r2SCAN run on Fe3PtC (space group Pm-3m) finished: volume = 11.5 Å³/atom
r2SCAN run on U2V2O11 (space group P21/c) finished: volume = 16.1 Å³/atom [measured: volume 15.70 Å³/atom (diffraction)]
r²SCAN+rVV10 run on GdIn16VAs6Se36 (space group P1) finished: volume = 27.1 Å³/atom
r2SCAN run on LiSrYMg3N4 (space group Pc) finished: volume = 13.2 Å³/atom
r2SCAN run on TlAlO2 (space group Pna21) finished: volume = 15.1 Å³/atom [measured: TlAlO2 (R-3m): volume 14.90 Å³/atom (diffraction)]
r²SCAN+rVV10 run on BaMg2Ir2 (space group P4/nmm) finished: volume = 20.6 Å³/atom
r2SCAN run on MnIr4Ga3 (space group Fd-3m) finished: volume = 13.9 Å³/atom
r2SCAN run on HoNi6Pt24Pb (space group Pm) finished: volume = 15.1 Å³/atom
r2SCAN run on NiCu4Zn (space group P-6) finished: volume = 11.5 Å³/atom
r2SCAN run on Mo3Fe3GeP2 (space group P-62m) finished: volume = 12.8 Å³/atom
r2SCAN run on Y4AlSi3 (space group I4/mcm) finished: volume = 22.4 Å³/atom
r²SCAN+rVV10 run on Y6In2N (space group Fm-3m) finished: volume = 25.2 Å³/atom